Calculated properties

Ba4AlFeNb2O12 (Amm2), +1.5% uniaxial strain parallel to [010] by DFT (r2SCAN) => maximum spin magnetic moment on a single atom 4.081 μ_B
MnBr2 (P-1), keeping the CrBr2 lattice by rev-vdW-DF2 => maximum spin magnetic moment on a single atom 4.360 μ_B [experiment: unstrained MnBr2 (CdI2 type, P-3m1): ordered moment = 5 μB (for Mn)]
MgCuAl4O8 (F-43m), +1% uniaxial strain parallel to [001] by DFT-PBEsol => maximum spin magnetic moment on a single atom 0.608 μ_B, energy relative to the unstrained structure 0.282 meV per atom, tension-positive uniaxial stress 1.143 GPa
Sr3Cr2MnO9 (P6_3/mmc) by DFT (r2SCAN) => maximum spin magnetic moment on a single atom 2.640 μ_B
RuBiFe2O6 (R3) by PBE+U => maximum spin magnetic moment on a single atom 4.085 μ_B
BaSrMn2O6 (P-6m2), spins alternating (0001) planes by DFT (r2SCAN) => maximum spin magnetic moment on a single atom 2.700 μ_B, energy relative to the FM-initialized state -169.6 meV per Mn atom
MnCl2 (C2/m) by HSEsol => maximum spin magnetic moment on a single atom 4.556 μ_B
MnZnCl2Br2 (C2/m) by LDA (VWN)+U => maximum spin magnetic moment on a single atom 4.599 μ_B
TaVS5 (Pm), at 1 GPa by DFT (LDA) (remark: doubtful) => maximum spin magnetic moment on a single atom 0.001 μ_B
CoZnO2 (P3m1), (0001) biaxial strain, ε = -0.75% by LDA+U (remark: not the ground state) => maximum spin magnetic moment on a single atom 2.723 μ_B
Cr6Mn16Ge6Si (Fm-3m) by DFT-PBE => maximum spin magnetic moment on a single atom 3.170 μ_B
Ba2TiVS6 (P-3m1), +2% biaxial strain parallel to (0001), zero out-of-plane strain by DFT-PBE => maximum spin magnetic moment on a single atom 0.188 μ_B, energy relative to the unstrained structure 5.559 meV per atom, avg. in-plane stress (+ = tension) 1.957 GPa
SrTi2B2O7 (R32), -1.5% uniaxial strain parallel to [11-20] by LDA+U => maximum spin magnetic moment on a single atom 0.951 μ_B
Co4ZrC4 (P4_2/nmc) by DFT-PBE => maximum spin magnetic moment on a single atom 0.000 μ_B
Rb4CuMnF8 (I4/mcm) by PBE+U => maximum spin magnetic moment on a single atom 4.680 μ_B
ilmenite-type MnSnO3, pressurized to 9 GPa by DFT-PBEsol => maximum spin magnetic moment on a single atom 4.273 μ_B
NiCO3 (R-3c), +1% uniaxial strain parallel to [11-20] by LDA+U => maximum spin magnetic moment on a single atom 1.713 μ_B [experiment: NiCO3 (R-3c): ordered moment = 1.9 μB (for Ni, at 4.5 K, by neutron diffraction, on a powder)]
CeAgCuGe2 (I-4m2), (001) biaxial strain, ε = -0.5% by DFT-PBEsol => maximum spin magnetic moment on a single atom 0.718 μ_B
AgCrSe2 (R3m), (0001) biaxial strain, ε = -0.5% by PBE+U => maximum spin magnetic moment on a single atom 3.388 μ_B, energy relative to the unstrained structure 0.316 meV per atom, avg. in-plane stress (+ = tension) -0.429 GPa [experiment: unstrained AgCrSe2 (layered R3m, ordered Ag): ordered moment = 2.58 μB (for Cr, 1.5 K, neutron powder diffraction)]
Ag2NiV3O10 (Pm) by PBE+U => maximum spin magnetic moment on a single atom 1.780 μ_B
NiBr2 (P-3m1), started as octahedral (1T) by LDA (VWN) => maximum spin magnetic moment on a single atom 1.341 μ_B [experiment: NiBr2 (CdCl2 type, R-3m): ordered moment = 2 μB (for Ni)]
Mn3TeO6 (R-3), -0.75% biaxial strain in the (11-20) plane by LDA+U (remark: not the ground state) => maximum spin magnetic moment on a single atom 4.498 μ_B
TlCoHfF7 (Cmcm) by DFT (r2SCAN) => maximum spin magnetic moment on a single atom 2.770 μ_B
O3-NaCrO2 (R-3m) by DFT-PBE => maximum spin magnetic moment on a single atom 3.093 μ_B
Fe4O3F5 (Amm2), -0.75% uniaxial strain along [010] by DFT-PBEsol => maximum spin magnetic moment on a single atom 3.736 μ_B
CaMn2F8 (I422) by DFT (r2SCAN) => maximum spin magnetic moment on a single atom 3.750 μ_B
CoTlFeO4 (Pnma) by DFT (r2SCAN) => maximum spin magnetic moment on a single atom 4.080 μ_B
Mn6Co7Al16 (Fm-3m) by DFT-PBE => maximum spin magnetic moment on a single atom 2.470 μ_B
Ba2SnRuO6 (P4/mmm) by hybrid DFT (HSE06) (remark: doubtful) => maximum spin magnetic moment on a single atom 1.518 μ_B
Na3VF8 (Cmcm) by DFT (r2SCAN) => maximum spin magnetic moment on a single atom 0.000 μ_B
MoO2 (Fm-3m) by DFT-PBE => maximum spin magnetic moment on a single atom 1.808 μ_B, energy relative to the rutile phase 100.5 meV per atom
super-tetragonal BiFeO3, (001) biaxial strain, ε = +3% by vdW-DF-C09 => maximum spin magnetic moment on a single atom 3.741 μ_B [experiment: unstrained BiFeO3 (rhombohedrally distorted perovskite, R3c): ordered moment = 4.11 μB (single crystal, for Fe)]